Simulation summary

Compound  Symmetry  System  experiment  Theory  Volume per atom [Å^3/atom]
1T-VLiS₂  -  -  volume = 15.19 Å³/atom (diffraction)  DFT-r2SCAN  15.8
YₓLa₁₋ₓOF (x = 0.738)  P4/nmm  randomly substituted solid solution  -  DFT-r2SCAN  14.1
In₂Ba₃P₄  C2/c  -  -  r2SCAN+rVV10  29.9
Co₂Fe₀.₅Ta₀.₅Ga  Fm3̄m  randomly substituted solid solution  -  DFT-r2SCAN  12.2
Au3In0.5Sc0.5  Pmmn  random alloy  -  DFT-r2SCAN  18.2
HfTeS  Aem2  -  -  r2SCAN+rVV10  27.2
Sn(S₁₋ₓOₓ)₂ (x = 0.064)  P3̄m1  randomly substituted solid solution  -  r2SCAN+rVV10  22.7
RuSc₃C₄  Immm  -  volume = 11.51 Å³/atom (293 K, diffraction)  DFT-r2SCAN  11.5